TmMnGe (Pnma): calculated and measured properties

Volume: calculated: r²SCAN 19.14 Å³/atom; GGA-PBE 18.68 Å³/atom | experiment: 18.95 Å³/atom (diffraction)